First-principles data

- YInGa2N4 (space group Pmmm), at a pressure of 10 GPa: DFT (PBEsol) V/N 11.2 Å³/atom
- ordered CdSe0.5Te0.5 (space group R3m), ε_biax = -3.6% in the (0001) plane: bond-order (force field) V/N 29.3 Å³/atom
- Mg2BiTe2 (space group P63/mmc): PBE+D3(BJ) V/N 28.3 Å³/atom
- ZrSi2Ge3 (space group P3m1): PET-OMat-S (machine-learned potential) E_form 0.18 eV atom⁻¹
- Zn3In2S6 (space group P3m1), +2.25% uniaxial deformation along [1-100], cell otherwise fixed: rev-vdW-DF2 energy difference ΔE with respect to the unstrained lattice 2.973 meV atom⁻¹, uniaxial stress (tension positive) 2.142 GPa
- CsCl-type TiRu, ε_biax = -0.8% in the (110) plane: r2SCAN meta-GGA (remark: without LO-TO splitting) highest phonon wavenumber at q = 0 (without LO–TO splitting) 237 cm-1
- LiGa (space group Fd-3m), on the lattice of LiAl: DFT (PBEsol) lowest Γ-point phonon frequency excluding acoustic modes (imaginary reported as negative) 153.6 cm-1
- ordered Ge0.5Si0.5O2 (space group F-43m): DFT (PBEsol) lowest Γ-point phonon frequency excluding acoustic modes (imaginary reported as negative) -125.7 cm-1, direction-averaged optical dielectric constant 2.173
- carborundum (space group P3m1): PBE+D3(BJ) calculated minimum direct energy gap 2.916 eV [experimental value: SiC (3C, F-43m): smallest direct gap = 6.0 eV (298 K)]
- Cd3Be3S5Se (space group P3m1), ε_[0001] = +2%, uniaxial: DFT (PBEsol) V/N 19.8 Å³/atom
- ordered Cd0.25Zn0.75O (space group P3m1): DFT (PBEsol) length of lattice vector a 3.291 Å, cell length c 10.87 Å, ρ_calc 6.065 g/cm3, average distance from each atom to its closest neighbor 1.984 Å
- ZrO2 (space group Fm-3m), on the lattice of CeO2: DFT (PBE) (remark: without LO-TO splitting) highest phonon wavenumber at q = 0 (without LO–TO splitting) 398 cm-1 [experimental value: unstrained ZrO2 (monoclinic, P21/c): highest zone-centre phonon = 753 cm⁻¹ (powder, Raman spectroscopy)]
- CoNi3Si4 (space group Pm): DFT (PBE) ρ_calc 5.954 g/cm3, average distance from each atom to its closest neighbor 2.278 Å, length of lattice vector a 5.165 Å, b lattice parameter 3.295 Å, cell length c 5.692 Å, conventional unit cell angle β 90.17 deg
- Cs2AgScCl6 (space group P4/mmm): DFT (PBEsol) E_form -1.79 eV atom⁻¹
- Be3VO4 (space group Pm-3m): r2SCAN meta-GGA total magnetic moment per atom 0.00 μB per atom
- In3Ga2AlN6 (space group P3m1): PET-OMat-S (machine-learned potential) V/N 13.7 Å³/atom
- CsGaOSe (space group Pmm2): RPBE D(E) averaged from about 0.2 eV below to about 0.2 eV above EF 0.177 states/eV per atom, average band velocity magnitude at EF 3.311 10⁵ m/s
- BiTaSe4 (space group Cm): PBE+D3(BJ) V/N 25.0 Å³/atom
- HfTi2VS8 (space group Pmmm): DFT (PBE) first-shell Ti bond distance (max.) 2.603 Å
- δ-titanium(II) hydride: PBEsol+SOC V/N 7.0 Å³/atom [experimental value: volume = 7.42 Å³/atom (diffraction)]
- MgGaAlO4 (space group Imma), ε_[100] = -2.4%, uniaxial: PBE0@PBE calculated E_gap 6.56 eV
- InGa5Al2N8 (space group P-42m): DFT (PBE) calculated E_gap 1.99 eV
- Ge2Ga2Te5 (space group P-3m1): DFT-LDA (remark: doubtful) D(E) averaged from about 0.2 eV below to about 0.2 eV above EF 0.364 states/eV per atom
- ZnSnO2 (space group P4mm): DFT (PBE) (remark: doubtful: it includes the strain energy of another functional's geometry) E_form -1.06 eV atom⁻¹